Within MS2, orthorhombic Co$_{2}$Si [Pnma] is found to have a unit-cell parameter a of 4.820 Å, a b-axis length of 3.693 Å and a c-axis lattice parameter of 7.024 Å. As measured, Co2Si (Pnma) has a = 4.918, b = 3.738, c = 7.109 Å (diffraction, on the paper's own axes).
Within HSE06 hybrid DFT, filled skutterudite CeFe4P12 [Im-3] is found to have a unit-cell parameter a of 7.731 Å. As measured, it has a = 7.792 Å (filled skutterudite, X-ray diffraction).